Simulation summary

When In2GaAlAs4 (I-4) is calculated with rVV10, the calculated minimum vertical band gap is 0.259 eV.
When β-K2Hg3Ge2S8 is calculated with DFT-LDA, the calculated minimum vertical band gap is 1.938 eV.
When ordered GaTe0.5Se0.5 (P3m1) is calculated with GW (G₀W₀@PBE), the calculated minimum vertical band gap is 1.065 eV. When GaTe0.5Se0.5 (alloy, monoclinic, C2/m) is measured, the band gap is 1.8 eV (nanostructure, photoluminescence).
We ran HSE on MgH4O2Cl2 (C2/m) (+1.12% shear strain between [001] and [010]) and found that its calculated minimum vertical band gap is 6.908 eV.
When SiCO4 (C2221) (-3.6% uniaxial strain along [001]) is calculated with HSE, the calculated minimum vertical band gap is 8.613 eV.
When ordered WSe1.25Te0.75 (P3m1) (-3.6% biaxial strain in the (0001) plane, other dimensions held) is calculated with PBE0@PBE, the calculated minimum vertical band gap is 2.073 eV.
When Cd2MgTe3 (I-4m2) is calculated with HSE06@PBE, the calculated minimum vertical band gap is 1.970 eV.
When Rb2Hf2O5 (P4/mmm) is calculated with HSE, the calculated minimum vertical band gap is 3.345 eV.
We ran GGA-PBEsol on TiGeO4 (Cmmm) (+1.6% biaxial strain in the (001) plane) and found that its calculated minimum vertical band gap is 1.198 eV.
When zinc-blende AlP (F-43m) is calculated with PBE+D3(BJ), the calculated minimum vertical band gap is 3.220 eV. In experiments on it, the smallest direct gap is 3.6 eV (298 K, at zone centre).
We ran HSE on ScAlP2 (P3m1) (at 4 GPa) and found that its calculated minimum vertical band gap is 2.655 eV.
When InTe (P63/mmc) (+1.6% uniaxial strain along [11-20]) is calculated with HSE06@PBE, the calculated minimum vertical band gap is 0.717 eV. When InTe (P63/mmc) is measured, the band gap is 2.1 eV (film, 1 layer, scanning tunnelling spectroscopy).
When BaCdAsF (P4/nmm) (+1% uniaxial strain along [001]) is calculated with GGA-PBEsol, the calculated minimum vertical band gap is 0.941 eV.
We ran PBE0 on BaTe2 (I4/mcm) (+1% biaxial strain in the (001) plane) and found that its calculated minimum vertical band gap is 2.674 eV.
When Al6MoO12 (R-3) (+1.12% shear strain between [11-20] and [1-100]) is calculated with DFT-LDA, the calculated minimum vertical band gap is 2.467 eV.
When rock-salt MgO (-1.5% uniaxial strain along [111]) is calculated with GW (G₀W₀@PBE), the calculated minimum vertical band gap is 6.867 eV. In experiments on unstrained MgO (Fm-3m), the band gap is 7.8 eV (direct).